Simulation summary

HSE06@PBE run on ordered Cd0.25Zn0.75Se [No. 156], using the CdZn3S4 cell parameters finished: computed E_g (direct) = 2.140 eV [measured: Cd0.25Zn0.75Se (alloy, F-43m): band gap = 2.46 eV (film, 15 K, photoluminescence)]
r2SCAN meta-GGA run on Ge3C [No. 10], (001)-plane biaxial strain: +2.4% finished: unit-cell edge length a = 6.154 Å, b lattice parameter = 3.703 Å, c lattice constant = 6.365 Å, density ρ = 5.264 g/cm³, average nearest-neighbour interatomic distance = 2.038 Å, shortest center-to-vertex distance in the C coordination polyhedron = 1.503 Å
r2SCAN meta-GGA run on ScYSi2O7 [C2] finished: min. optical phonon freq. at Γ (imag. as negative) = 124.7 cm-1
r2SCAN meta-GGA run on TiTaC2 [No. 123] finished: formation enthalpy = -0.96 eV/atom
r2SCAN meta-GGA run on InAgTe2 [No. 113], using the YAgTe2 cell parameters (remark: doubtful) finished: DOS within ~0.2 eV of E_F = 0.249 states/eV per atom
PET-MAD-S 1.6 (machine-learned potential) run on ordered Ta0.25Nb0.75N [No. 25], (001)-plane biaxial strain: -1% finished: energy relative to the unstrained structure = 3.563 meV atom⁻¹, average in-plane stress (tensile positive) = -5.420 GPa
Tersoff (force field) run on wurtzite beryllia, (10-10)-plane biaxial strain: +0.8% finished: min. optical phonon freq. at Γ (imag. as negative) = 396.4 cm-1
PW91 run on antiperovskite Mn3ZnC [No. 221], non-spin-polarized finished: DOS within ~0.4 eV of E_F = 1.633 states/eV per atom
PBEsol+D3 run on Mg2CdZn3O6 [No. 156] finished: average volume per atom = 10.0 Å3/atom
PBE+U run on Li3Ti2VO6 [No. 12] finished: formation enthalpy = -2.84 eV/atom
DFT (PBE) run on ordered Nb0.8Ta0.2N [No. 166] finished: DOS within ~0.2 eV of E_F = 0.479 states/eV per atom
DFT (PBEsol) run on TiMoN [No. 22] finished: DOS within ~0.4 eV of E_F = 0.605 states/eV per atom, energy relative to the Imma ordering = 11.97 meV atom⁻¹